DFT (LDA) predicts that rock-salt TaC (Fm3̄m, cubic) (uniaxial strain ∥ [111]: +0.75%) has an electronic DOS g(E_F) of 0.324 states/eV per atom and a mean Fermi velocity ⟨v_F⟩ of 9.451 10⁵ m/s. DFT-PBEsol gives Hf₅NbN₆ (C2/m, monoclinic) a lattice parameter a of 9.998 Å, a unit cell dimension b of 4.474 Å, a c-axis length of 6.332 Å, a mass density of 13.22 g/cm3, an average nearest-neighbor distance of 2.216 Å and an angle between the a and c axes of the conventional cell of 108.5 °. GW (G0W0@PBEsol) predicts that SnSSe (C2/m, monoclinic) has a calculated direct band gap of 1.522 eV. SCAN gives CuSn4 (Ccce) (remark: doubtful: it includes the strain energy of another functional's geometry) an E_f of 0.09 eV per atom. DFT (LDA) gives zinc-blende AlAs (under an applied pressure of 3 GPa) (remark: without LO-TO splitting) a highest optical phonon frequency at Γ of 376 cm-1. Experimentally, AlAs (zinc blende, F-43m) at ambient pressure has a highest zone-centre phonon of 363 cm⁻¹ (Raman). MACE-MPA-0 (machine-learned potential) predicts that HfWO4 (P21/c) (-0.5% uniaxial strain along [010]) has a strain energy per atom of 0.079 meV atom⁻¹ and an axial stress under uniaxial loading (tensile positive) of -0.436 GPa. DFT-PBE predicts that Pt₂PdNiGe₄ (Pm, monoclinic) (uniaxial strain ∥ [001]: -3%) has a cell volume per atom of 16.1 Å³ per atom. DFT-HSE06 predicts that stishovite (SiO₂) has a calculated bandgap energy of 7.66 eV. Measurements on it find an optical gap of 8.75 eV (single crystal, 290 K, optical absorption threshold). PET-OMat-S (machine-learned potential) gives PdPb₂ (I4/mcm, tetragonal) (+1% biaxial strain parallel to (001)) a cell volume per atom of 24.7 Å³ per atom. Experimentally, unstrained PdPb2 (I4/mcm) has a volume of 22.95 Å³/atom (diffraction). SevenNet-l3i5 (machine-learned potential) gives TiSe (P6₃/mmc, hexagonal) (+2.4% biaxial strain parallel to (0001)) a strain energy per atom of 8.024 meV atom⁻¹ and a mean biaxial stress (tension positive) of 2.747 GPa. MACE-MPA-0 (machine-learned potential) gives ZrCuInBi (P4/nmm) (+2% biaxial strain in the (001) plane) a strain energy per atom of 6.177 meV atom⁻¹ and a mean biaxial stress (tension positive) of 2.090 GPa. HSE06+D3(BJ)-ATM predicts that W₂O₃S₃ (Cmm2, orthorhombic) (remark: doubtful: the step to a band edge, which was taken from another method's bands, may not hold here) has a calculated bandgap energy of 0.00 eV.